tetragonal TiNiGe [No. 129] was studied in MS-PBEl (remark: doubtful: it includes the strain energy of another functional's geometry), where its formation energy from the elements equals -0.69 eV atom⁻¹.

3R-TaS2 [No. 160] (+0.5% biaxial strain in the (0001) plane) was studied in r2SCAN+D3(BJ), where its DOS within ~0.2 eV of E_F equals 0.759 states/eV per atom, its Fermi velocity averaged over the Fermi surface equals 2.647 10⁵ m/s, its E_strained − E_unstrained equals 0.810 meV atom⁻¹ and its mean biaxial stress (tension positive) equals 1.375 GPa.

orthorhombic Y3TaO7 [No. 63] (+4.5% shear strain between [001] and [100]) was studied in evGW0@r2SCAN, where its theoretical energy band gap equals 5.72 eV.

monoclinic Pb6SnS3Se4 [No. 8] was studied in MACE-MPA-0 (machine-learned potential) (remark: without LO-TO splitting), where its highest-frequency Γ mode without LO–TO splitting equals 218 cm^-1.

Within DFT-r2SCAN, hexagonal ZrRuSi [No. 189] is found to have a cell length a of 6.680 Å, a c lattice constant of 3.697 Å, a mass density of 7.683 g/cc, a mean NN distance of 2.579 Å, a shortest Zr–X distance (X in the first shell) of 2.731 Å and a maximum distance from Zr to its first-shell neighbors of 3.038 Å. In the lab, it shows a = 6.684, c = 3.672 Å (diffraction).

Within SevenNet-0 (machine-learned potential), trigonal ordered Mg0.5Zn0.5O [No. 156] is found to have a formation energy from the elements of -2.07 eV atom⁻¹.

Cd6ZnTe7 [R3m] was studied in DFT-r2SCAN, where its average volume per atom equals 34.4 A^3/atom.

Within AFQMC, monoclinic As2TeSeBr2 [No. 6] (Pm order with 62% unlike pairs) is found to have a cohesion energy of 2.391 eV atom⁻¹.